Nb2Ti3Si4 (P21/c, no. 14) by PET-OMAD-S (machine-learned potential) → cell volume per atom 15 Å^3/atom
Ga4P3N (Pm-3m, no. 221) by GFN1-xTB (tight binding) → cell volume per atom 17 Å^3/atom
TiMnSe8 (P422, no. 89) by DFT (r2SCAN) → cell volume per atom 22 Å^3/atom
Ba2SnTe3 (C2/c, no. 15), +1.5% (001) biaxial strain by hybrid DFT (HSE06) → cell volume per atom 42 Å^3/atom
PdGa2F5 (P4/mmm, no. 123) by DFT (r2SCAN) → cell volume per atom 17 Å^3/atom
Pb4SSe2Te (F222), +1.5% biaxial strain in the (110) plane by hybrid DFT (HSE06) → cell volume per atom 31 Å^3/atom
alpha-Cs2CdI4 (P21/m) by DFT-PBEsol → cell volume per atom 48 Å^3/atom [experiment: volume = 48.51 Å³/atom (diffraction)]
In4AlP3Sb2 (Imm2) by MACE-MPA-0 (machine-learned potential) → cell volume per atom 29 Å^3/atom
W2MoReSe8 (Imm2, no. 44), +2% (010) biaxial strain by GFN1-xTB (tight binding) (remark: doubtful: it relaxed to a cell whose proportions differ from the given one's by over 8%) → cell volume per atom 20 Å^3/atom
TiSe3 (Cmcm, no. 63), pressurized to 1 GPa by GFN1-xTB (tight binding) → cell volume per atom 18 Å^3/atom
MgZn7O8 (Cm, no. 8), +0.8% (100) biaxial strain by PET-OMAD-S+D3(BJ) (machine-learned potential) → cell volume per atom 12 Å^3/atom
SnCdTeSe (P4/mmm, no. 123), pressurized to 1 GPa by CHGNet 0.3.0 (machine-learned potential) → cell volume per atom 28 Å^3/atom
Ta3Y2S6 (R32, no. 155) by PET-MAD-S 1.6 (machine-learned potential) → cell volume per atom 19 Å^3/atom
CsCl-type RhIn (Pm-3m), +1% uniaxial strain along [111] by MS-B86bl → cell volume per atom 17 Å^3/atom [experiment: unstrained RhIn (Pm-3m): volume = 16.32 Å³/atom (diffraction)]
SnBi4S7 (Cm, no. 8), uniaxial strain ε = -1.5% along [100] by DFT-PBEsol → cell volume per atom 25 Å^3/atom
BeAg2PbS4 (I-42m, no. 121) by vdW-DF3-opt2 → cell volume per atom 22 Å^3/atom